DFT results

formula & space group & system & functional & remark & result & measured \\
\hline
tungsten(IV) sulfide & - & sheet, in-plane strain: +2%, biaxial & GFN1-xTB (tight binding) & - & E$_{strain}$ 9.964 meV per atom; average in-plane stress (tensile positive) 2.584 N/m & - \\
InGa$_4$As$_5$ & #82 & - & r2SCAN & - & V/N 23.8 Å³/atom & - \\
WHfS2Te2 & P-6m2 & +0.5% biaxial strain in the (0001) plane & rev-vdW-DF2 & - & V/N 23.6 Å³/atom & - \\
MnCoFe$_3$Ni$_3$ & #115 & - & PBE & not the ground state & mass density 8.273 g/cm^3; ⟨d$_{NN}$⟩ 2.485 angstrom; length of lattice vector a 3.531 angstrom; lattice parameter c 7.364 angstrom; average nearest-neighbor distance at the 12-coordinate Fe site 2.547 angstrom & - \\
CuAlTi$_2$O$_6$ & #146 & (0001) plane strained biaxially by -0.75% & PBEsol & doubtful & mean electronic dielectric constant ε$_∞$ 9.450; orientationally averaged refractive index in the long-wavelength limit 3.074 & - \\
FeCo$_2$Ni & #123 & lattice fixed to that of FePt$_2$Ni & LDA & - & magnetization M 1.69 Bohr magnetons per atom & - \\
MgSnBi2 & R3m & - & r2SCAN+D3(BJ) & doubtful & mean density of states in a window of roughly ±0.2 eV centred on E$_F$ 0.137 states/eV per atom & - \\
CsAgO & I4/mmm & - & TPSS & - & V/N 28.0 Å³/atom & volume 26.96 Å³/atom (diffraction) \\
B2 NiAl & Pm-3m & +1.5% shear strain between [110] and [001] & AM05 & - & computed E$_{gap}$ 0.00 eV & unstrained NiAl (CsCl structure, Pm-3m): band gap 0 eV (metallic, no gap) \\
calcite calcium carbonate & - & external pressure of 6 GPa & r2SCAN & - & V/N 11.5 Å³/atom & CaCO3 (R-3c) at ambient pressure: volume 12.23 Å³/atom (298 K, diffraction) \\
TiMoCo$_4$ & #187 & - & EAM (force field) & - & V/N 13.1 Å³/atom & - \\
ScTlS2 & P63/mmc & - & r2SCAN & - & length of lattice vector a 3.785 angstrom; lattice parameter c 14.96 angstrom; mass density 5.607 g/cm^3; ⟨d$_{NN}$⟩ 2.750 angstrom; shortest Tl nearest-neighbour distance 3.192 angstrom; distance from thallium to the furthest atom in its first coordination sphere 3.192 angstrom & a = 3.761, c = 14.942 Å (powder) \\
Hg$_6$SSe$_5$ & #156 & - & AM05 & - & V/N 28.1 Å³/atom & - \\
wurtzite BeO & P63mc & +1.2% biaxial strain in the (0001) plane & Tersoff (force field) & - & E$_{strain}$ 3.554 meV per atom; average in-plane normal stress (+ tensile, − compressive) 6.265 GPa & - \\
GeZr$_2$O$_6$ & #21 & - & MACE-MPA-0 (machine-learned potential) & without LO-TO splitting & highest optical phonon frequency at Γ 865 cm^-1 & - \\
GaAlB$_2$N$_4$ & #8 & -3% [001] uniaxial strain & TPSS & - & computed E$_{gap}$ 4.01 eV & - \\